First-principles data

formula; symmetry; case; functional; remark; result; lab value
Ti₂AlC; R3m, rhombohedral; -; r²SCAN; -; formation energy per atom -0.80 eV/atom; -
ordered In₀.₅Al₀.₅P; P3m1, trigonal; -; PET-OMat-S+D3(BJ) (machine-learned potential); -; cell volume per atom 22.8 A^3/atom; -
MgCN₂; P6₃/mmc, hexagonal; -1.2% uniaxial strain along [1-100]; GGA-PBEsol; -; "elastic strain energy 0.709 meV/atom; σ_uniaxial (tensile > 0) -1.572 GPa"; -
YIn₂GaN₄; Pm, monoclinic; -; PET-OMAD-S (machine-learned potential); -; cell volume per atom 14.9 A^3/atom; -
BeZn4SSe4; R3m; -; r²SCAN; -; formation energy per atom -0.87 eV/atom; -
CaGe2Si2; P63/mmc; -; MS0; doubtful; average DOS within approximately ±0.2 eV of the Fermi level 0.280 states/eV per atom; -
CuAl; P4/mmm; -; GGA-PBEsol; -; cell volume per atom 13.0 A^3/atom; CuAl (C2/m): volume = 14.03 Å³/atom (diffraction)
HgGaBr4; P-1; -; r2SCAN+D3(BJ); without LO-TO splitting; maximum zone-center phonon frequency (no LO-TO splitting) 295 cm⁻¹; -
AcCuOTe; P4/nmm, tetragonal; -1% biaxial strain in the (001) plane; DD-RSH-CAM; -; calculated band-gap energy 2.69 eV; -
Pt2Pb3Se2Te3; R3m; -; r2SCAN+rVV10; -; average DOS within approximately ±0.2 eV of the Fermi level 0.337 states/eV per atom; -
BaMgCu; P4/nmm, tetragonal; -; optB86b-vdW; -; average DOS within approximately ±0.2 eV of the Fermi level 0.761 states/eV per atom; -
ZrPtSTe₃; Pm, monoclinic; -; HSE06+D3(BJ); -; calculated band-gap energy 0.00 eV; -